DFT results

Formula, Symmetry, measured, Method, Result
HgTa3P2S2, "P-6m2, no. 187", -, r²SCAN, cell volume per atom 19.0 Å3/atom
L10 silver antimony telluride, -, "volume 27.91 Å³/atom (293 K, diffraction)", r2SCAN+rVV10, cell volume per atom 27.7 Å3/atom
Al3ScC3(10-12) surface, "P6_3/mmc, no. 194", -, r2SCAN+rVV10, surface formation energy 2.50 J m⁻²
Hf4CaCN4, "R-3m, no. 166", -, GGA-PBEsol, modulus of elasticity in shear 170 GPa; Young's modulus E 409 GPa